{"formula": "PtNi3Ge2Si2", "sg": "Pm", "case": "-3% uniaxial strain along [001]", "xc": "PET-OMat-S (machine-learned potential)", "volume [Å³ per atom]": 14}
{"formula": "ordered Hf₀.₅Zr₀.₅GeO₄", "sg": "Pm", "xc": "PBEsol", "volume [Å³ per atom]": 11}
{"formula": "ordered Si₀.₅Sn₀.₅", "sg": "Fmmm", "xc": "GFN1-xTB (tight binding)", "remark": "doubtful: it relaxed to a cell whose proportions differ from the given one's by over 8%", "volume [Å³ per atom]": 28}
{"formula": "Ba3 O9 Pb1 Sn1 Zr1", "sg": "Amm2", "xc": "SevenNet-l3i5 (machine-learned potential)", "volume [Å³ per atom]": 16}
{"formula": "Hf1 Mo1 N2", "sg": "P-3m1", "case": "-3% biaxial strain in the (0001) plane", "xc": "PBE", "volume [Å³ per atom]": 11}
{"formula": "YSc2AlN4", "sg": "P2", "xc": "PET-OMAD-S+D3(BJ) (machine-learned potential)", "volume [Å³ per atom]": 11}
{"formula": "GeZrTi2O8", "sg": "Imm2", "xc": "SevenNet-0 (machine-learned potential)", "volume [Å³ per atom]": 11}
{"formula": "Co3 Ge5 Nd2", "sg": "Ibam", "xc": "PBE", "volume [Å³ per atom]": 17}
{"formula": "As1 Ga1", "xc": "PBE", "volume [Å³ per atom]": 24, "measured": "volume = 22.59 Å³/atom (diffraction)"}
{"formula": "orthorhombic ZnSiN₂", "sg": "Pna2₁", "case": "at 15 GPa", "xc": "PBEsol", "volume [Å³ per atom]": 10}
{"formula": "ordered Si₀.₅Ge₀.₅", "sg": "R-3m", "xc": "GFN1-xTB (tight binding)", "volume [Å³ per atom]": 23}
{"formula": "Al1 In1 O3", "sg": "R3", "case": "+1.5% biaxial strain in the (0001) plane", "xc": "LDA", "volume [Å³ per atom]": 11}
{"formula": "ordered Si₀.₅Ge₀.₂₅Sn₀.₂₅", "sg": "Pmm2", "xc": "PBE", "volume [Å³ per atom]": 25}
{"formula": "ordered Ge₀.₂Si₀.₈C", "sg": "R3m", "xc": "PBEsol", "volume [Å³ per atom]": 11}
{"formula": "Au1 Cl2 Li1", "sg": "P4/mmm", "xc": "PBEsol", "volume [Å³ per atom]": 18}
{"formula": "Ge1 Pd2", "sg": "P6₃/mmc", "xc": "SevenNet-0 (machine-learned potential)", "volume [Å³ per atom]": 15}